DFT results

Cd4NiSe5 (R3m), at 2 GPa by PBE → density of states within about 0.2 eV of the Fermi level 0.242 states/eV per atom, spin polarisation near the Fermi level 4.31 %, largest spin moment on one atom 0.615 μB
InSbSeTe2, free-standing 2D crystal by PBE → formation energy -0.3 eV/atom
Ga2AlAs3 (P63mc, #186) by RPBE+D3 → electron effective mass 0.05 m_e
karrooite (MgTi2O5) (Cmcm, #63) by SevenNet-0 (machine-learned potential) → formation energy -3.0 eV/atom [experiment: formation enthalpy = -2509.3 kJ/mol (298 K, solution calorimetry)]
Al2SiO5 (C2/c, #15) by PBEsol → energy relative to the P-1 structure 50.22 meV/atom
NbReSi (P-62m, #189) by WC → density of states within about 0.2 eV of the Fermi level 0.699 states/eV per atom
AgCuNiSn (Pmm2, #25), +1.5% [001] uniaxial strain by PBE → density of states within about 0.2 eV of the Fermi level 0.432 states/eV per atom, energy relative to the unstrained cell 0.672 meV/atom, uniaxial stress, positive in tension 1.052 GPa
CuBaF3 (Pm-3m, #221) by SevenNet-0 (machine-learned potential) (remark: without LO-TO splitting) → highest zone-center phonon 378 cm-1
Mn4CrSbO8 (C2, #5) by PBE+U → lattice constant a 10.85 Å, lattice constant b 6.214 Å, lattice constant c 6.229 Å, β of the conventional cell 123.3 °
MnFe2Co (P2/m, #10), biaxially strained by +2% in the (001) plane by PBE → volume 12 Å³/atom
Ga4Al4N7As (Pm, #6), P = 3 GPa by PBE → volume 12 Å³/atom
Al2PAs (R3m) by PBEsol → formation energy -0.5 eV/atom
HgSnSeTe (P4/mmm) by PBEsol → lattice constant a 4.165 Å, lattice constant c 6.149 Å, density 8.185 g/cm³, mean distance to the nearest neighbour 2.945 Å
Te-I, biaxially strained by +1.5% in the (10-10) plane by PBE → volume 36 Å³/atom [experiment: unstrained Te (P3121): volume = 33.99 Å³/atom (diffraction)]
Ca2O (R-3m, #166), keeping the Ca2N lattice by PBE+D3(BJ) → lowest optical phonon at the zone centre (negative if imaginary) 97.77 cm⁻¹
RbP2BiSe6 (P21, #4) by PET-OMat-S (machine-learned potential) (remark: without LO-TO splitting) → highest zone-center phonon 485 cm-1